DFT results

Q: What does rev-vdW-DF2 give for the (10-10) surface of wurtzite ZnTe (P63mc) (14.8 Å film)?
A: The E_vac − E_CBM is 3.7 eV.
Measurements on ZnTe (F-43m) find an electron affinity of 3.53 eV.